Simulation summary

## Ge3Si2Sn in Imm2, no. 44
SevenNet-0 (machine-learned potential) results
K0: 56 GPa

## ZrSn2S4Se2 in P3m1
PET-OMat-S+D3(BJ) (machine-learned potential) results
K0: 40 GPa

## Hf2N5Zr3 in R-3m, no. 166, -0.5% uniaxial strain parallel to [010]
r²SCAN results
theoretical band gap: 0.00 eV

## Al2BiLaO6 in P4/mmm, no. 123
HSE results
theoretical band gap: 4.46 eV

## Co3Ni3PdZn in P4mm, no. 99
GGA-PBEsol results
volume per atom: 11.3 Å³/atom

## Mg4CuGaO6 in P2/m
mBJ results
me*: 0.54 m_e

## Si3Sb4 in Fd-3m
GGA-PBEsol results
E_form: 0.35 eV atom⁻¹

## D023 zirconium trialuminide in I4/mmm, no. 139
r²SCAN results
volume per atom: 17.2 Å³/atom
lab value: volume 17.28 Å³/atom (diffraction)

## AlSi2NbO8 in I-4m2
GGA-PBEsol results
remark: doubtful: it includes the strain energy of another functional's geometry
E_form: -2.71 eV atom⁻¹

## cubic vanadium monocarbide
GGA-PBE results
volume per atom: 9.1 Å³/atom
lab value: volume 9.14 Å³/atom (diffraction)

## delta′-dititanium nitride in I41/amd, no. 141
GGA-PBEsol results
volume per atom: 12.3 Å³/atom
lab value: volume 12.58 Å³/atom (diffraction)

## Si3Sn in P-4m2, no. 115, under biaxial strain of -1.6% in the (001) plane
r²SCAN results
remark: without LO-TO splitting
highest Γ-point phonon frequency: 472 cm^-1